Calculated properties

According to WC, IrMn7 in Fm-3m has a density of states N(E) averaged over approximately E_F ± 0.2 eV of 1.537 states/eV per atom and a largest on-site spin moment of 0.001 Bohr magnetons.

According to DFT (r2SCAN), tetragonal Hf2RhPd3 in #99 has a density of states N(E) averaged over approximately E_F ± 0.2 eV of 0.620 states/eV per atom.

According to DFT (r2SCAN), Ca2V2N3 in C2/m has a density of states N(E) averaged over approximately E_F ± 0.2 eV of 0.329 states/eV per atom.

At the DFT-PBEsol level, tetragonal MnFe3Co3Pt in #99 (-1% biaxial strain in the (001) plane) (remark: not the ground state) shows a density of states N(E) averaged over approximately E_F ± 0.2 eV of 1.140 states/eV per atom, an electron spin polarization in an energy window around E_F of 1.54 %, a largest on-site spin moment of 2.917 Bohr magnetons, a MCA energy (positive for easy-axis anisotropy) of 0.589 meV atom⁻¹, an E_MCA/V (easy axis positive) of 8.203 MJ/m³ and an orbital magnetic moment of the most magnetic element of 0.095 Bohr magnetons.

According to HSEsol, C15 LaNi2 in #227 has a density of states N(E) averaged over approximately E_F ± 0.2 eV of 0.432 states/eV per atom.

In experiments on Nd2CuO4 (I4/mmm), the ordered moment is 1.3 μB (for Nd, roughly, at 0.4 K, by neutron scattering, on a single crystal). At the DFT (LDA) level, Nd2CuO4 in I4/mmm shows a density of states N(E) averaged over approximately E_F ± 0.2 eV of 2.702 states/eV per atom, an electron spin polarization in an energy window around E_F of 97.21 % and a largest on-site spin moment of 2.835 Bohr magnetons.

According to WC, Ca2Pd6B in Fm-3m has a density of states N(E) averaged over approximately E_F ± 0.2 eV of 0.202 states/eV per atom.

At the DFT-PBEsol level, V3Cr2 in R-3m shows a density of states N(E) averaged over approximately E_F ± 0.2 eV of 0.952 states/eV per atom.

According to HISS, orthorhombic YSi3 in #63 (at 2 GPa) has a density of states N(E) averaged over approximately E_F ± 0.2 eV of 0.255 states/eV per atom.

At the DFT (LDA) level, tetragonal NbW7 in #123 shows a density of states N(E) averaged over approximately E_F ± 0.2 eV of 0.386 states/eV per atom.

According to r²SCAN+rVV10+SOC, Hf4MnRh3 in P4/mmm (+2.4% uniaxial strain along [110]) has a density of states N(E) averaged over approximately E_F ± 0.2 eV of 0.541 states/eV per atom, an E(ε) − E(0) of 5.443 meV atom⁻¹ and a tension-positive uniaxial stress of 4.404 GPa.

At the hybrid DFT (HSE06) level, hexagonal TaNi7 in #187 shows a density of states N(E) averaged over approximately E_F ± 0.2 eV of 0.435 states/eV per atom, a VRH shear modulus G of 84.73 GPa, a Young's modulus (Voigt–Reuss–Hill average) of 225.6 GPa, a C11 of 350.2 GPa, a C12 of 173.5 GPa and a C13 of 140.4 GPa.

At the DFT (LDA) level, hexagonal MgAuP in #194 (at 12 GPa) shows a density of states N(E) averaged over approximately E_F ± 0.2 eV of 0.205 states/eV per atom.

According to HISS, D019 WIr3 in #194 (remark: doubtful) has a density of states N(E) averaged over approximately E_F ± 0.2 eV of 0.340 states/eV per atom.

At the LAK level, Ru9Pt in P-6m2 (at 5 GPa) shows a density of states N(E) averaged over approximately E_F ± 0.2 eV of 0.833 states/eV per atom.

At the DFT (r2SCAN) level, orthorhombic Hf2B3C in #44 (-3% uniaxial strain along [010]) shows a density of states N(E) averaged over approximately E_F ± 0.2 eV of 0.274 states/eV per atom, an E(ε) − E(0) of 8.105 meV atom⁻¹ and a tension-positive uniaxial stress of -8.914 GPa.

According to N12, tetragonal Ti2CoPt2CuAl2 in #115 (remark: not the ground state) has a density of states N(E) averaged over approximately E_F ± 0.2 eV of 0.510 states/eV per atom, an electron spin polarization in an energy window around E_F of -13.14 % and a largest on-site spin moment of 1.377 Bohr magnetons.

At the MS-PBEl level, RuCo2CuAl4 in I4/mmm (-1.5% biaxial strain in the (001) plane) shows a density of states N(E) averaged over approximately E_F ± 0.2 eV of 0.257 states/eV per atom.

At the DFT-PBEsol level, tetragonal Ba2LuWO6 in #123 (-1% uniaxial strain along [100]) shows a density of states N(E) averaged over approximately E_F ± 0.2 eV of 0.277 states/eV per atom, an E(ε) − E(0) of 1.465 meV atom⁻¹ and a tension-positive uniaxial stress of -2.963 GPa.

At the DFT-PBEsol level, L12 Pt3Sn (+1% uniaxial strain along [111]) shows a density of states N(E) averaged over approximately E_F ± 0.2 eV of 0.308 states/eV per atom, an avg. Fermi velocity v_F of 3.052 10⁵ m/s, an E(ε) − E(0) of 0.984 meV atom⁻¹ and a tension-positive uniaxial stress of 2.020 GPa.

At the AM05 level, ε-Ag3Sn (+1.5% shear strain between [010] and [001]) shows a density of states N(E) averaged over approximately E_F ± 0.2 eV of 0.285 states/eV per atom.

At the TPSS level, tetragonal CaPtGa6 in #123 shows a density of states N(E) averaged over approximately E_F ± 0.2 eV of 0.279 states/eV per atom.

According to DFT-PBEsol, Hf2MnSe4 in C2/m has a density of states N(E) averaged over approximately E_F ± 0.2 eV of 0.376 states/eV per atom, an electron spin polarization in an energy window around E_F of -7.24 % and a largest on-site spin moment of 3.661 Bohr magnetons.

According to vdW-DF-C09, NiSnN2 in I-42d has a density of states N(E) averaged over approximately E_F ± 0.2 eV of 0.590 states/eV per atom.